Computed values

Within PET-OMAD-S (machine-learned potential), Nb2PtPd3 (Pmm2, No. 25) (remark: without LO-TO splitting) is found to have a top zone-centre optical mode of 211 cm⁻¹.
Within r²SCAN, Ga2S2Te (Cc, No. 9) (uniaxial [100] strain of -1.5%) (remark: without LO-TO splitting) is found to have a top zone-centre optical mode of 389 cm⁻¹.
Pd4Se (P-421c) was studied in PET-OMAD-S (machine-learned potential) (remark: without LO-TO splitting), where its top zone-centre optical mode equals 234 cm⁻¹.
Pb4MgSe5 (R-3m, No. 166) was studied in r²SCAN (remark: without LO-TO splitting), where its top zone-centre optical mode equals 233 cm⁻¹.
Within GGA-PBEsol, NbPdSi (Pnma, No. 62) (remark: without LO-TO splitting) is found to have a top zone-centre optical mode of 397 cm⁻¹.
TiMoS3Se (P3m1, No. 156) was studied in GFN1-xTB (tight binding) (remark: doubtful: it relaxed to a cell whose proportions differ from the given one's by over 8%; without LO-TO splitting), where its top zone-centre optical mode equals 360 cm⁻¹.
Within HSE06, LaAu4ZnIn (I-4m2, No. 119) (remark: without LO-TO splitting) is found to have a top zone-centre optical mode of 200 cm⁻¹.
Ta2VGeSi5 (C2) was studied in GGA-PBEsol (remark: without LO-TO splitting), where its top zone-centre optical mode equals 404 cm⁻¹.
Cr3Si-type Mo3Si was studied in r²SCAN (remark: without LO-TO splitting), where its top zone-centre optical mode equals 339 cm⁻¹.
Within HSEsol, AlRuGa (Cmcm, No. 63) (remark: without LO-TO splitting) is found to have a top zone-centre optical mode of 401 cm⁻¹.
Within GGA-PBEsol, La5YAu4Hg2 (I4mm, No. 107) (remark: without LO-TO splitting) is found to have a top zone-centre optical mode of 130 cm⁻¹.
Within GGA-PBEsol, TiSn3S6Se2 (C2/m, No. 12) (remark: without LO-TO splitting) is found to have a top zone-centre optical mode of 326 cm⁻¹.
Ca4AsSeSCl (I-4m2) (+1% uniaxial strain along [100], other dimensions held) was studied in r²SCAN (remark: without LO-TO splitting), where its top zone-centre optical mode equals 229 cm⁻¹.
Within PET-OMat-S+D3(BJ) (machine-learned potential), SbNS2Cl6 (Immm, No. 71) (pressurized to 2 GPa) (remark: without LO-TO splitting) is found to have a top zone-centre optical mode of 1505 cm⁻¹.
δ′-Ti2N (I41/amd) was studied in HSE06 (remark: without LO-TO splitting), where its top zone-centre optical mode equals 656 cm⁻¹.
Au4Co3 (I4/mmm, No. 139) was studied in r²SCAN (remark: doubtful: it relaxed to a cell whose proportions differ from the given one's by over 8%; without LO-TO splitting), where its top zone-centre optical mode equals 267 cm⁻¹.
Within GGA-PBEsol, Sc3ZnAl2 (P4/mmm, No. 123) (ε_biax = +3% in the (110) plane, all other strains zero) (remark: without LO-TO splitting) is found to have a top zone-centre optical mode of 264 cm⁻¹.
Within r²SCAN, rhombohedral GeTe (remark: without LO-TO splitting) is found to have a top zone-centre optical mode of 157 cm⁻¹. In experiments on GeTe (R3m), the highest zone-centre phonon is 122 cm⁻¹ (rhombohedral, A1 mode, Raman).
MoCuPt (I4mm, No. 107) was studied in GGA-PBEsol (remark: without LO-TO splitting), where its top zone-centre optical mode equals 254 cm⁻¹.
Within LDA, kesterite CuAgZnSnS4 (remark: without LO-TO splitting) is found to have a top zone-centre optical mode of 336 cm⁻¹.
Within HSE06, Ti3N (Cmmm, No. 65) (keeping the Ti3O lattice) (remark: without LO-TO splitting) is found to have a top zone-centre optical mode of 735 cm⁻¹.
LiAuCl2 (I-42d, No. 122) (keeping the LiAgCl2 lattice) was studied in r²SCAN (remark: without LO-TO splitting), where its top zone-centre optical mode equals 346 cm⁻¹.
zircon-type ScVO4 (I41/amd) was studied in r²SCAN (remark: without LO-TO splitting), where its top zone-centre optical mode equals 938 cm⁻¹. In experiments on it, the highest zone-centre phonon is 914.2 cm⁻¹ (powder, Raman).
TaMoSi2As2 (P4mm, No. 99) was studied in PET-OMAD-S (machine-learned potential) (remark: without LO-TO splitting), where its top zone-centre optical mode equals 431 cm⁻¹.